Computed values

We ran MACE-MPA-0 (machine-learned potential) on YLuTa2O8 in C2 (-2.4% biaxial strain in the (001) plane) and found that its atomic volume is 12.0 Å³/atom.

We ran GFN1-xTB (tight binding) on w-InN (-1.5% biaxial strain in the (10-10) plane) and found that its atomic volume is 17.1 Å³/atom. In experiments on unstrained InN (P63mc), the volume is 15.39 Å³/atom (diffraction).

We ran DFT (PBE) on Co3PdGeSi3 in #146 (-3.6% uniaxial strain along [0001]) and found that its atomic volume is 12.0 Å³/atom.

When CdCl2 in #136 is calculated with DFT (PBE), the atomic volume is 27.0 Å³/atom. Experimentally, CdCl2 (R-3m) has a volume of 24.94 Å³/atom (diffraction).

We ran MACE-MPA-0 (machine-learned potential) on Cs2MoHgF6 in Fm-3m and found that its atomic volume is 25.8 Å³/atom.

We ran CHGNet 0.3.0+D3(BJ) (machine-learned potential) on Li2TaSbO6 in #146 and found that its atomic volume is 11.1 Å³/atom.

When Ga4Al2P5As in #25 (-0.5% uniaxial strain along [010]) is calculated with GFN1-xTB (tight binding), the atomic volume is 22.2 Å³/atom.

We ran PBE+D4 on Ga2Al2N3As in #156 (-2% uniaxial strain along [11-20]) and found that its atomic volume is 13.1 Å³/atom.